Simulation summary

NbPtS$_{2}$Te$_{2}$ (space group P1, No. 1)
functional: DFT (LDA)
DOS within ~0.4 eV of E$_{F}$: 0.552 states/eV per atom

Ba$_{2}$Au$_{4}$AgSi$_{3}$ (space group P$\bar{4}$m2, No. 115), neutral Ba vacancy (V$_\text{Ba}$), 30-atom cell
functional: DFT-HSE06
DOS within ~0.4 eV of E$_{F}$: 0.353 states/eV per atom

Sr$_{2}$CaInN (space group P4/mmm, No. 123)
functional: r2SCAN+SOC
DOS within ~0.4 eV of E$_{F}$: 0.766 states/eV per atom

Heusler Co$_{2}$FeSi
functional: DFT (LDA)
DOS within ~0.4 eV of E$_{F}$: 1.231 states/eV per atom
near-E$_{F}$ spin polarization: -65.35 %
largest single-site spin moment (m$_{max}$): 2.606 μ_B
measured: ordered moment 2.6 μB (L2_1 full Heusler, for Fe, 300 K, XMCD at L2)

CaAu$_{2}$Ge$_{2}$ (space group I4/mmm, No. 139)
functional: DFT-HSE06
DOS within ~0.4 eV of E$_{F}$: 0.260 states/eV per atom

β-MoGe2 (space group I4/mmm), In substituting for Ge, 1 in 18
functional: DFT-r2SCAN
DOS within ~0.4 eV of E$_{F}$: 0.258 states/eV per atom

Hf$_{6}$C$_{3}$O$_{2}$ (space group C2/m, No. 12)
functional: DFT-PBEsol
DOS within ~0.4 eV of E$_{F}$: 0.276 states/eV per atom
VRH shear modulus G: 127.2 GPa
E$_{VRH}$: 317.9 GPa
polycrystalline Poisson's ratio ν (Hill average): 0.250
longitudinal sound velocity v$_{l}$ (polycrystalline): 5.355 km/s
polycrystalline transverse sound velocity: 3.093 km/s

AlB2-type TiB2 (space group P6/mmm), N substituting for B, 1 in 16
functional: DFT-r2SCAN
DOS within ~0.4 eV of E$_{F}$: 0.250 states/eV per atom

Ru$_{2}$Ta$_{2}$C$_{3}$ (space group P$\bar{1}$, No. 2)
functional: DFT-PBEsol
DOS within ~0.4 eV of E$_{F}$: 0.389 states/eV per atom

PtTe$_{2}$ (platinum ditelluride) (space group P$\bar{3}$m1, No. 164), Nb incorporated on the Pt sublattice (Nb$_\text{Pt}$), 11.1% Nb
functional: DFT (LDA)
DOS within ~0.4 eV of E$_{F}$: 0.416 states/eV per atom

Ti$_{5}$Ta$_{2}$Pd (space group Fmm2, No. 42)
functional: DFT-PBEsol
DOS within ~0.4 eV of E$_{F}$: 1.372 states/eV per atom

delta-molybdenum mononitride (space group P6$_{3}$mc, No. 186), Sc incorporated on the Mo sublattice (Sc$_\text{Mo}$) (site 1 of 2), 1 in 16
functional: DFT-PBEsol
DOS within ~0.4 eV of E$_{F}$: 0.451 states/eV per atom

NbCo$_{4}$Ag (space group F$\bar{4}$3m, No. 216), neutral H interstitial defect (H$_\text{i}$), 24-atom cell
functional: DFT-PBEsol
DOS within ~0.4 eV of E$_{F}$: 1.234 states/eV per atom
near-E$_{F}$ spin polarization: -45.00 %
total magnetic moment per cell: 10.67 μ_B
largest single-site spin moment (m$_{max}$): 0.937 μ_B

Ta$_{2}$As$_{3}$P (space group C2/m, No. 12)
functional: SCAN+rVV10
DOS within ~0.4 eV of E$_{F}$: 0.121 states/eV per atom

AgPd$_{3}$Au$_{2}$Sn$_{8}$ (space group Pm, No. 6)
functional: DFT-r2SCAN
DOS within ~0.4 eV of E$_{F}$: 0.350 states/eV per atom
alloy formation enthalpy from the R$\bar{3}$m parent compounds Pd$_{2}$AuSn$_{4}$ and Ag$_{2}$AuSn$_{4}$: 6.049 meV per atom

La$_{2}$Pt$_{3}$NiSi$_{4}$ (space group P$\bar{4}$m2, No. 115), neutral Pt vacancy (V$_\text{Pt}$) (4-fold site), 30-atom cell
functional: DFT-r2SCAN
DOS within ~0.4 eV of E$_{F}$: 0.488 states/eV per atom